Formula	Space group	System	Functional	Result	observed
ordered In0.75Ga0.25P	Amm2	Sn(In) (site 1 of 2), 16.7% Sn	TPSS	computed widest band gap in the vicinity of the Fermi level 0.488 eV; computed ε(lowest unoccupied) − ε(highest occupied) 0.000 eV	In0.75Ga0.25P (P63mc): band gap = 1.6 eV (nanostructure, 10 K, photoluminescence assigned to band-to-band emission)
CoVSi	Pnma	(010) surface plane, 3.6 Å film	GGA-PBE	surface energy γ 2.47 J m-2	-